| Compound | Symmetry | Case | measured | Method | Result |
|---|---|---|---|---|---|
| Hg2Zn2S3Se | R3m | on the lattice of Cd2Zn2S3Se | - | MS1 | computed minimum direct energy gap 0.505 eV |
| copper germanium sulfide | Imm2, orthorhombic | - | Cu2GeS3 (Cc): formation enthalpy -213.7 kJ/mol (298 K, EMF with Cu4RbCl3I2 solid electrolyte) | DFT-PBEsol | formation energy from the elements -0.4 eV atom⁻¹ |